Within HSE, LuGe2TaO8 (I-4, #82) (remark: doubtful: it includes the strain energy of another functional's geometry) is found to have a formation enthalpy of -2.52 eV per atom.
BaZn4La (F-43m, #216) was studied in BEEF-vdW, where its atomic volume equals 24.0 Å^3/atom.
Within r²SCAN+D3(BJ), Ta2CSe2 (R-3m, #166) is found to have a lattice parameter a of 3.319 Å, a c lattice constant of 27.19 Å, a calculated density of 10.21 g/cm3 and a nearest-neighbor distance averaged over all atoms of 2.383 Å.
In the lab, MgZnO2 (alloy, P63mc) shows a band gap of 4.5 eV (film). MgZnO2 (P3m1, #156) (under uniaxial strain of +3% in the [0001] direction) was studied in GGA-PBEsol, where its calculated lowest direct band-gap energy E_dir equals 1.661 eV.